Calculated properties

At the DFT-r2SCAN level, Sr3N (space group R-3c) shows a bulk modulus K of 19 GPa.

According to r2SCAN+rVV10, Si2P2S (space group Cmc21) has a bulk modulus K of 49 GPa.

According to DFT-r2SCAN, WON (space group P2_1/c) has a bulk modulus K of 251 GPa.

According to DFT-r2SCAN, Re2Al (space group I4/mmm) has a bulk modulus K of 275 GPa.

At the r2SCAN+rVV10 level, SrMgZnP2 (space group P3m1) shows a bulk modulus K of 65 GPa.

According to r2SCAN+rVV10, Zn2InOF5 (space group Pmn21) has a bulk modulus K of 105 GPa.

At the r2SCAN+rVV10 level, NaCa2Y2AsS4 (space group C2/m) shows a bulk modulus K of 64 GPa.

At the r2SCAN+rVV10 level, GaSbSe (space group Pnma) shows a bulk modulus K of 34 GPa.

According to DFT-r2SCAN, RuTi2O6 (space group P4_2/mnm) has a bulk modulus K of 242 GPa.

At the DFT-PBEsol level, LiIr (space group P-6m2) shows a bulk modulus K of 158 GPa.

According to DFT-PBEsol, Sc2B2N (space group R-3m) has a bulk modulus K of 203 GPa.

At the DFT-r2SCAN level, Ca3SnO2 (space group P63/mmc) shows a bulk modulus K of 80 GPa.

At the DFT-r2SCAN level, TiCeN2 (space group Pmmn) shows a bulk modulus K of 163 GPa.

According to DFT-r2SCAN, Ga2S3 (space group Imm2) has a bulk modulus K of 37 GPa. Experimentally, Ga2S3 (Cc) has a bulk modulus of 49 GPa (powder, high-pressure X-ray diffraction data of Lai et al.).

At the r2SCAN+rVV10 level, InLuN2 (space group R-3m) shows a bulk modulus K of 191 GPa.

According to DFT-r2SCAN, WBa3C3 (space group P6_3) has a bulk modulus K of 36 GPa.

At the DFT-r2SCAN level, Nb3CuO8 (space group Ibam) shows a bulk modulus K of 196 GPa.

At the DFT-r2SCAN level, Y4BiTiTe4 (space group I4/m) shows a bulk modulus K of 59 GPa.

At the r2SCAN+rVV10 level, HfZrCl8 (space group Cc) shows a bulk modulus K of 17 GPa.

According to DFT-r2SCAN, Be9Ag2S10 (space group P-4m2) has a bulk modulus K of 96 GPa.

According to DFT-r2SCAN, ScZrTe3 (space group Imm2) has a bulk modulus K of 44 GPa.

According to r2SCAN+rVV10, Hf2Nb2Te (space group P4/nmm) has a bulk modulus K of 66 GPa.

At the DFT-PBEsol level, TiScN2 (space group R-3m) shows a bulk modulus K of 257 GPa.

According to DFT-r2SCAN, NbNaSiO5 (space group P2_1/c) has a bulk modulus K of 91 GPa.